Simulation summary

## KY(TeO3)2 (Pnma, no. 62)
revPBE results
mean atomic volume: 20.0 Å3/atom
experiment: volume 17.39 Å³/atom (298 K, diffraction)

## CeCo3B2 (P6/mmm, no. 191)
r²SCAN0 results
lattice parameter along the a axis: 5.313 Å
c-axis length: 2.948 Å
experiment: a = 5.061 Å (298 K)

## LaAgSb2 (P4/nmm, no. 129)
r²SCAN+rVV10 results
ΔH_f: -0.86 eV per atom

## ZrSe3 (P21/m), on the r2SCAN+rVV10 structure
r²SCAN+rVV10 with independent particles and G0W0's gap, where absorption reaches 1 per μm results
remark: by direct transitions alone, 0.52 eV above the indirect gap
calculated optical (excitonic) gap: 1.82 eV
experiment: band gap 1.1 eV (single crystal, 295 K, optical absorption)

## skutterudite CoAs3 (Im-3)
r²SCAN+rVV10 results
calculated minimum direct band gap: 0.22 eV
experiment: band gap 0.18 eV (skutterudite, polycrystal, hot-pressed, thermal gap from resistivity)

## shandite-type Co3Sn2S2
RPBE results
mean atomic volume: 16.2 Å3/atom
experiment: volume 15.54 Å³/atom (diffraction)

## cubic perovskite CaZrO3
r²SCAN0 results
ΔH_f: -3.45 eV per atom
experiment: CaZrO3 (Pnma): formation enthalpy -1776 kJ/mol (powder, 298.15 K, hydrofluoric acid solution calorimetry)

## pyrite-type NiS2
optB86b-vdW results
c33: 158 GPa
c44: 56.7 GPa
c66: 56.7 GPa

## LaOBr (P4/nmm, no. 129), geometry optimized with r2SCAN
r²SCAN0 results
calculated bandgap energy: 6.37 eV
experiment: optical gap 5.35 eV (powder, diffuse reflectance edge)

## Cr2SiO4 (Fddd)
r2SCAN results
remark: in its own antiferromagnetic order
net magnetization: 0.00 Bohr magnetons per atom

## zinc-blende GaSb, r2SCAN+rVV10 optimized structure
G0W0 from r²SCAN results
calculated bandgap energy: 0.92 eV
experiment: band gap 0.8 eV (80 K, optical absorption edge)

## Pd2MnSn (Fm-3m)
MS2 results
spin moment of manganese: 4.10 μB
experiment: ordered moment 4.2 μB (for Mn)

## yellow-phase CsSnI3 (Pnma)
B3LYP results
lattice parameter along the a axis: 11.448 Å
length of lattice vector b: 4.901 Å
c-axis length: 18.129 Å
experiment: a = 10.35, b = 4.763, c = 17.684 Å (300 K, diffraction, on the paper's own axes)

## half-Heusler LaPdBi
r²SCAN+D4 results
ΔH_f: -1.10 eV per atom

## Tl2CdSnSe4 (I-42m, no. 121)
r²SCAN0 results
lattice parameter along the a axis: 8.149 Å
c-axis length: 6.921 Å
experiment: a = 8.049, c = 6.857 Å (polycrystal, powder X-ray diffraction)

## sperrylite (PtAs2)
PBE0 results
Θ_D: 398 K
experiment: Debye temperature 325 K (approximate)